Calculated properties

At the AM05 level, orthorhombic Fe6Ge2SiSn3 (Immm) shows a heat of formation of 0.02 eV/atom.
At the HSE06 hybrid DFT level, cotunnite-type Br2Pb (at 2 GPa) shows a theoretical lowest direct band-gap energy E_dir of 4.172 eV. Experimentally, Br2Pb (Pnma) at ambient pressure has a band gap of 4.1 eV (8 K, two-photon excitation spectroscopy).
At the BEEF-vdW level, rhombohedral LuO6PdYZn (R3) shows a CBM effective mass of 2.32 m_0.
According to r2SCAN meta-GGA, hexagonal AlCSc3 (P6_3/mmc) has a mass density of 3.088 g cm⁻³, a mean nearest-neighbour distance of 2.408 Å, a unit-cell parameter a of 6.335 Å, a c-axis lattice parameter of 5.380 Å and a ⟨dNN⟩ (C site, 6-fold coordination) of 2.218 Å.